Simulation summary

When Ta2O5 (Pmmm) at ambient pressure is measured, the volume is 12.73 Å³/atom (diffraction). DFT (PBE) predicts that tantalum pentoxide [I4/mmm, no. 139] (at 10 GPa) has a volume per atom of 18 Å^3/atom. CHGNet 0.3.0 (machine-learned potential) gives AlScGaInO6 [R3, no. 146] ([0001] axis strained uniaxially by -1%) a volume per atom of 11 Å^3/atom. DFT-LDA gives AsPSeTe2 [R3m] a volume per atom of 24 Å^3/atom. DFT (PBEsol) gives PdCo [R-3m, no. 166] (-0.75% (10-10) biaxial strain) a volume per atom of 13 Å^3/atom.